First-principles data

formula  space group  system  theory  remark  V/N [A^3/atom]  measured
MgO  Fm-3m  +2.4% biaxial strain in the (001) plane  DFT-PBEsol  -  9.7  unstrained MgO (Fm-3m): volume = 9.34 Å³/atom (diffraction)
zinc selenide (ZnSe)  -  P = 1 GPa  DFT-PBEsol  -  22.0  ZnSe (F-43m) at ambient pressure: volume = 22.55 Å³/atom (diffraction)
HfNiGe  F-43m  -  DFT-PBEsol  -  16.1  -
sodium chloride (NaCl)  -  -  DFT-r2SCAN  -  21.8  volume = 22.43 Å³/atom (298 K, diffraction)
Ti2CuAl  P4/mmm  -  DFT-r2SCAN  -  15.0  -
MgZn2O3  I4/mmm  -1.5% [001] uniaxial strain  MS2  -  9.6  -
zinc-blende boron phosphide  -  biaxially strained by +1.5% in the (110) plane  PET-OMAD-S (machine-learned potential)  -  11.8  unstrained BP (F-43m): volume = 11.77 Å³/atom (diffraction)
rock-salt barium sulfide  -  -  revPBE  -  34.3  volume = 32.58 Å³/atom (diffraction)
hcp rubidium  P63/mmc  -  DFT-PBEsol  -  86.7  Rb (Im-3m): volume = 87.10 Å³/atom (5 K, diffraction)
VNb2C  P63/mmc  -  DFT-PBEsol  not the ground state  13.9  -
α-titanium  -  biaxially strained by -2.4% in the (0001) plane  GFN1-xTB (tight binding)  -  17.8  unstrained Ti (P63/mmc): volume = 17.66 Å³/atom (diffraction)
zinc-blende ZnS  -  -  DFT-PBEsol  -  19.2  volume = 19.84 Å³/atom (diffraction)
TiPd2  I4/mmm  -  PET-OMAD-S (machine-learned potential)  -  14.9  -
WTa2  P-3m1  -  DFT-r2SCAN  -  17.2  -
stishovite (silica)  -  +2% [110] uniaxial strain  DFT-PBEsol  -  8.0  unstrained SiO2 (P42/mnm): volume = 7.75 Å³/atom (diffraction)
Pt2Ga3  P-3m1  -  DFT-r2SCAN  -  16.4  volume = 15.95 Å³/atom (diffraction)
AlB2-type niobium diboride  -  P = 6 GPa  DFT-PBEsol  -  8.9  -
rutile SnO2  P42/mnm  +1.5% biaxial strain in the (001) plane  DFT-PBE  -  12.8  unstrained SnO2 (P42/mnm): volume = 11.92 Å³/atom (diffraction)
CaF2-type PtGa2  -  -  WC  -  17.7  volume = 17.21 Å³/atom (diffraction)
GaAlP2  P3m1  -  DFT-PBEsol  -  20.3  -
cubic BAs  F-43m  -  GFN1-xTB (tight binding)  -  13.1  volume = 13.63 Å³/atom (diffraction)
beta-silicon carbide  -  -  revPBE+D3  -  10.5  volume = 10.35 Å³/atom (diffraction)
cubic ReO3  Pm-3m  at 20 GPa  revPBE  -  12.6  ReO3 (Pm-3m) at ambient pressure: volume = 13.02 Å³/atom (diffraction)
B11 ZrAg  -  +3.6% [110] uniaxial strain  DFT (LDA)  -  19.2  unstrained ZrAg (P4/nmm): volume = 19.85 Å³/atom (diffraction)
Cu3Ni  P-6m2  -  DFT (LDA)  -  10.6  -
ScAlN2  R3m  -  PET-OMat-S+D3(BJ) (machine-learned potential)  -  12.4  -
InAlNSb  R3m  -  vdW-DF2  -  24.9  -
rock-salt zirconium nitride  Fm-3m  -  DFT-r2SCAN  -  12.1  volume = 11.99 Å³/atom (diffraction)
antifluorite rubidium selenide  -  biaxially strained by +0.75% in the (001) plane  MS2  -  43.7  unstrained Rb2Se (Fm-3m): volume = 42.97 Å³/atom (diffraction)
Cd2SSe  P-4m2  -  DFT-PBEsol  -  26.5  -
RbScS2  R-3m  -  DFT (LDA)  -  22.6  volume = 23.98 Å³/atom (293 K, diffraction)
thallium bismuth selenide (TlBiSe2)  C2/m  -  DFT-PBEsol  -  28.8  -